DFT results

- Ga₃NPAs (P3m1, #156): DFT-PBE cell parameter a 3.738 Å, unit-cell parameter c 9.227 Å, volumetric mass density 4.895 g/cm3, mean nearest-neighbour distance 2.205 Å, shortest interatomic distance d_min 1.974 Å
- HgBa₂CuO₄ (P4/mmm, #123), yttrium substitutional on barium (Y_Ba), substitution level 1/8: PET-OMAD-S (machine-learned potential) energy of substitution -1.82 eV
- rocksalt lithium chloride (Fm-3m, #225), silver substitutional on lithium (Ag_Li), substitution level 1/27: DFT-PBE (remark: doubtful: it includes the strain energy of another functional's geometry) energy of substitution 3.06 eV
- ZrPtSe2Te2 (Pm), sheet, 2 layers: PBE+D3(BJ) mean nearest-neighbour distance 2.619 Å, vertical distance between the top and bottom atoms 9.444 Å, mean interlayer spacing ⟨d⟩ 5.939 Å
- In, (111) film, about 9 Å thick, with W for the outermost In: DFT-PBE density of states within about 0.2 eV of the Fermi energy 1.315 states/eV per atom
- ReSTe (F-43m), (001) surface, 10.2 Å film: DFT (LDA) (remark: doubtful: it includes the strain energy of another functional's geometry) E_surf 0.83 J m⁻²
- MnCo₂ (P-3m1, #164), (0001) facet, 5.9 Å thick film: DFT-PBE (remark: doubtful) WF 4.79 eV
- nickel cobalt sulfide (NiCo₂S₄) (I4₁/amd, #141), lead substitutional on cobalt (Pb_Co), substitution level 1/8: DFT-PBE density of states within about 0.4 eV of the Fermi energy 0.638 states/eV per atom
- WMoS4 (P-6m2), In substituting for W, 1 in 4: PET-MAD-S 1.6+D3(BJ) (machine-learned potential) energy of substitution 4.20 eV
- MoSeTe (R3m, #160), 2D slab, 2-layer stack: DFT (LDA) hole effective mass (harmonic mean over directions) 1.557 m_0
- BaCaZr₂O₆ (Fm-3m, #225): MACE-MPA-0+D3(BJ) (machine-learned potential) (remark: doubtful: the cell and its end members may not have kept one structure) E_mix (ref. BaZrO₃ and CaZrO₃, both Pm-3m) 4.178 meV per atom
- spinel CdCr2Se4 (Fd-3m), neutral Cr vacancy, 28-atom cell, from the pure elements: revTPSS (remark: doubtful: it includes the strain energy of another functional's geometry) defect formation enthalpy ΔH_f 3.31 eV
- Sn₂GeCSi₈ (Cm, #8): LAK density of states within about 0.4 eV of the Fermi energy 0.068 states/eV per atom
- zinc-blende CdSe (F-43m), (110) surface, 10.8 Å film: DFT-PBEsol ionization potential (IP) 5.65 eV; vs experimental value: CdSe (wurtzite, P63mc): ionisation energy = 6.62 eV ((110) face, photothreshold)
- MoSi₄C₅ (P3m1, #156), neutral carbon monovacancy (V_C) (site 5 of 5), 40-site supercell: DFT (LDA) (remark: doubtful: the average over energy may be far from the value at the Fermi level itself, and can even change the other way) density of states within about 0.4 eV of the Fermi energy 0.262 states/eV per atom
- GeSi₂N₄ (P2₁/m, #11), (010) facet, 7.5 Å thick film: DFT-PBE CBM depth below vacuum 4.87 eV
- molybdenum phosphide (MoP) (P6₃/mmc, #194), (11-20) facet, 8.0 Å thick film: PET-MAD-S 1.6 (machine-learned potential) E_surf 2.33 J m⁻²
- Au₃Cu (P4/mmm, #123), cobalt substitutional on copper (Co_Cu), substitution level 1/8: DFT-PBEsol density of states within about 0.4 eV of the Fermi energy 0.390 states/eV per atom, spin polarization around the Fermi energy -26.52 %, net spin magnetization integrated over the cell 1.707 Bohr magnetons, largest single-site spin moment (m_max) 1.704 Bohr magnetons
- rhombohedral K₂Sn₂O₃: DFT-PBEsol volumetric mass density 4.092 g/cm3, mean nearest-neighbour distance 2.309 Å, cell parameter a 6.025 Å, unit-cell parameter c 14.08 Å, average distance between K and its 6 nearest neighbours 2.967 Å; vs experimental value: density = 3.98 g/cm³ (rhombohedral), a = 6.001, c = 14.327 Å (single crystal, single-crystal X-ray diffraction)
- Ag₂Cu, thin (0001)-oriented layer, film thickness ~13 Å, {111}-oriented with respect to the parent cubic axes, Mg in place of the outermost Ag: DFT (LDA) density of states within about 0.2 eV of the Fermi energy 0.370 states/eV per atom
- C54 TiSi2 (Fddd), (010) surface, 8.2 Å film: PET-OMat-S (machine-learned potential) E_surf 1.85 J m⁻²
- InBNSb (R3m), neutral Sb-on-In antisite, 28-atom cell, from the pure elements: PET-MAD-S 1.6 (machine-learned potential) defect formation enthalpy ΔH_f 2.23 eV
- Cu2ZnSnSe4 (I-42m), Ge substituting for Sn, 1 in 4: PET-OMat-S (machine-learned potential) energy of substitution 0.30 eV
- willemite-II Si3N4 (I-43d), Ga substituting for Si, 1 in 12: MACE-MPA-0 (machine-learned potential) energy of substitution 2.54 eV